First-principles data

At the DD-r2SCANH level, magnesium germanium nitride [#166] (+1% uniaxial strain along [1-100]) shows a calculated E$_g$ of 4.34 eV. Experimentally, MgGeN2 (Pna21) has a band gap of 4.28 eV (film, optical transmittance).
According to vdW-DF, SrSnSe$_2$ (strontium tin selenide) [#26] has a calculated E$_g$ of 0.62 eV.
According to r2SCAN0, Ag$_2$In$_2$Te$_3$Se [#7] has a calculated E$_g$ of 2.00 eV.
According to WC, Mg2Pt4B [Cmmm] (at 3 GPa) has a calculated E$_g$ of 0.00 eV.
At the CAM-B3LYP level, Sr3CaZr4O12 [P-42m] shows a calculated E$_g$ of 8.52 eV.
According to DFT-HSE06, Sn$_2$ZnCdTe$_4$ (tin zinc cadmium telluride) [#156] (+1% biaxial strain in the (0001) plane) has a calculated E$_g$ of 0.54 eV.
At the B1WC level, KO [Cmce] (+0.75% uniaxial strain along [100]) shows a calculated E$_g$ of 3.83 eV.
At the HSE06+D3 level, C$_{20}$Br$_{14}$N$_4$ [#2] (at 3 GPa) shows a calculated E$_g$ of 1.89 eV.
At the HISS level, intermetallic FeCo$_2$Ni [#119] (-0.8% biaxial strain in the (001) plane) shows a calculated E$_g$ of 0.00 eV.
At the AM05 level, intermetallic Ni$_2$InCuSn$_4$ [#164] shows a calculated E$_g$ of 0.00 eV.
According to DFT-PBEsol, LuTe [P-6m2] has a calculated E$_g$ of 0.00 eV.
According to DFT (LDA), Mg$_2$MnCl$_6$ (magnesium manganese chloride) [#12] (spins ferromagnetic) has a calculated E$_g$ of 1.62 eV.
At the DFT-HSE06 level, HgInAsS [#160] shows a calculated E$_g$ of 0.35 eV.
At the DFT-HSE06 level, InAl$_2$C (indium aluminum carbide) [#166] shows a calculated E$_g$ of 0.00 eV.
According to DFT-PBEsol, tantalum pentoxide [#139] has a calculated E$_g$ of 1.59 eV. Experiment gives Ta2O5 (Amm2) a band gap of 4.0 eV (powder, diffuse reflectance).
According to DFT-r2SCAN, CdTe [R3m] has a calculated E$_g$ of 1.20 eV. Experimentally, CdTe (zincblende, F-43m) has a band gap of 1.49 eV (298 K, direct).
According to PBEsol+DMFT, CuAu-I-type PtMn (+1% biaxial strain in the (100) plane) has a calculated E$_g$ of 0.00 eV. Experiment gives unstrained PtMn (P4/mmm) a band gap of 0 eV (metallic, no gap).
According to r2SCAN+rVV10, CsSnI$_2$Br [#47] (started as Pmmm) has a calculated E$_g$ of 1.80 eV. Experimentally, CsSnI2Br (phase not stated) has an optical gap of 1.37 eV (Tauc plot).
At the r2SCAN+D3(BJ) level, AlGa3Te3Se [Cm] (+1% biaxial strain in the (001) plane) shows a calculated E$_g$ of 0.89 eV.
At the TASK level, MgGa2SSe3 [P1] shows a calculated E$_g$ of 3.65 eV.
According to DFT-r2SCAN, Ga$_2$Al$_2$BSb$_5$ [#160] has a calculated E$_g$ of 0.00 eV.
According to DFT (LDA), C$_{14}$H$_{24}$Ge$_2$ [#12] has a calculated E$_g$ of 4.48 eV.
At the DFT-PBEsol level, PdSn5Sb4 [I4/mmm] shows a calculated E$_g$ of 0.00 eV.
According to MGGAC, W2CoAl3 [R-3m] (+3% biaxial strain in the (0001) plane) has a calculated E$_g$ of 0.00 eV.
According to TPSS, Rb4TlH5 [R-3m] has a calculated E$_g$ of 0.88 eV.
At the HISS level, Co5In2Ni [R3m] (+2% biaxial strain in the (10-10) plane, other dimensions held) shows a calculated E$_g$ of 0.00 eV.
At the HSEsol level, BeZn6Te7 [R3] shows a calculated E$_g$ of 2.53 eV.
According to DFT-r2SCAN, Hf$_2$TiGeO$_8$ [#65] has a calculated E$_g$ of 2.15 eV.
According to DFT (LDA), BiCrCl$_6$ (bismuth chromium chloride) [#5] has a calculated E$_g$ of 1.21 eV.
At the mTASK level, InAl3As3P [Amm2] (+4.5% shear strain between [100] and [001]) shows a calculated E$_g$ of 2.10 eV.
According to r2SCAN+D4, carbon dioxide [#62] (at 1 GPa) has a calculated E$_g$ of 7.32 eV.
At the DFT-HSE06 level, intermetallic HfPd$_5$ [#65] (on the lattice of MoPd5) shows a calculated E$_g$ of 0.00 eV.